When Ni₂AsI (R3m) is calculated with PBEsol, the average volume per atom is 20.3 Å^3/atom. We ran WC on Co₃Pd (C2/m) and found that its density of states within about 0.2 eV of the Fermi energy is 0.995 states/eV per atom, its spin polarization P close to the Fermi level is -71.49 % and its largest local magnetic moment (spin contribution) is 1.774 μB. We ran PBE on MgGeSn2N4 (C2) (+1.5% shear strain between [001] and [010]) and found that its calculated minimum direct band gap is 0.898 eV. We ran revPBE on CoPtSi₂ (P2₁) and found that its calculated energy band gap is 0.00 eV. When LaBiAl₂O₆ (I4̄2m) is calculated with LDA, the average volume per atom is 10.5 Å^3/atom. When MoReTe4 (P-6m2) is calculated with PBE+D3(BJ), the unit-cell parameter a is 3.524 Å, the unit-cell parameter c is 13.38 Å, the mass per unit volume is 9.145 g/cm^3, the average nearest-neighbor distance ⟨d_NN⟩ is 2.700 Å, the minimum first-shell coordination distance d_min of Re is 2.683 Å and the longest center-to-vertex distance in the Re coordination polyhedron is 2.683 Å. When Ga₂S₂Te (I4₁md) is calculated with r2SCAN+rVV10 (remark: doubtful), the harmonic mean of the directional hole effective masses is 0.547 m0. When TaSiC₂ (P3m1) (-2.4% biaxial strain in the (0001) plane) is calculated with PBEsol, the ε_⊥ (normal to the (0001) plane) is 1.340 %. We ran PBEsol on a nanosheet of Sn₃Se₄S₂ and found that its ionization potential is 6.19 eV. We ran PBEsol on CaLiO2 (P4/mmm) and found that its density of states within about 0.4 eV of the Fermi energy is 0.636 states/eV per atom and its Γ-point frequency of the computational cell's topmost phonon branch is 657.7 cm^-1. When Mg₂ZrTiS₆ (R3) (-3% uniaxial strain along [11-20], other dimensions held) is calculated with PBE (remark: without LO-TO splitting), the highest-frequency Γ mode without LO–TO splitting is 360 cm^-1. We ran PBEsol on Se (Pmma) (-1.2% biaxial strain in the (100) plane) and found that its unit-cell parameter a is 8.032 Å, its unit-cell parameter b is 2.742 Å, its unit-cell parameter c is 3.934 Å, its mass per unit volume is 6.056 g/cm^3, its average nearest-neighbor distance ⟨d_NN⟩ is 2.670 Å and its minimum first-shell coordination distance d_min of Se is 2.670 Å. When unstrained Se (phase not stated) is measured, the density is 4.82 g/cm³ (one of two values). We ran PBEsol on TiO2 (P3121) and found that its unit-cell parameter a is 5.712 Å, its unit-cell parameter c is 6.274 Å, its mass per unit volume is 2.244 g/cm^3 and its average nearest-neighbor distance ⟨d_NN⟩ is 1.808 Å. In experiments on TiO2 (tetragonal), the density is 4.25 g/cm³ (theoretical (fully dense)). When LaScO3 (P3m1) is calculated with HSE06, the calculated minimum direct band gap is 5.213 eV. Measurements on LaScO3 (Pnma) find a band gap of 6.0 eV (onset of optical conductivity). When PdNiGeSi (P2₁/m) is calculated with r2SCAN (remark: doubtful: it includes the strain energy of another functional's geometry), the ΔE_f is -0.40 eV/atom. When Cu₂Fe₂O₃ (I4₁/amd) is calculated with r2SCAN, the largest local magnetic moment (spin contribution) is 3.600 μB. We ran LDA on ordered Sn₀.₅Si₀.₁₂₅Ge₀.₃₇₅ (P3m1) (-1.5% biaxial strain in the (0001) plane) and found that its density of states within about 0.2 eV of the Fermi energy is 0.104 states/eV per atom, its strain energy per atom is 4.872 meV per atom and its mean biaxial stress (tension positive) is -1.974 GPa. When K₂CoNiF₆ (Fm3̄m) is calculated with r2SCAN, the largest local magnetic moment (spin contribution) is 2.720 μB. When ordered Na₂S₀.₅Se₀.₅ (P4/mmm) (+2% biaxial strain in the (001) plane, other dimensions held) is calculated with AM05, the electron effective mass is 0.26 m0. We ran PBEsol on Fe₆CoPd (Amm2) (+0.75% shear strain between [100] and [010]) and found that its net magnetic moment μ is 2.24 μB per atom. We ran EAM (force field) on PtNiCu2 (R-3m) and found that its isotropic shear modulus μ (Hill approximation) is 50.68 GPa, its Young's modulus (Voigt–Reuss–Hill average) is 136.9 GPa, its elastic stiffness constant C11 is 246.3 GPa, its elastic stiffness constant C12 is 125.3 GPa, its elastic stiffness constant C13 is 94.77 GPa and its elastic stiffness constant C33 is 252.0 GPa. We ran PET-OMat-S (machine-learned potential) on CaGa₂ (P6₃/mmc) (+2% biaxial strain in the (0001) plane, other dimensions held) (remark: without LO-TO splitting) and found that its highest-frequency Γ mode without LO–TO splitting is 215 cm^-1. When Cd2Ga2O5 (P-3m1) is calculated with HSE06@PBE, the calculated energy band gap is 2.00 eV. When HfSiC₂ (P3m1) (P3m1 order with 38% unlike pairs) is calculated with MACE-MPA-0 (machine-learned potential), the ΔE_f is -0.02 eV/atom.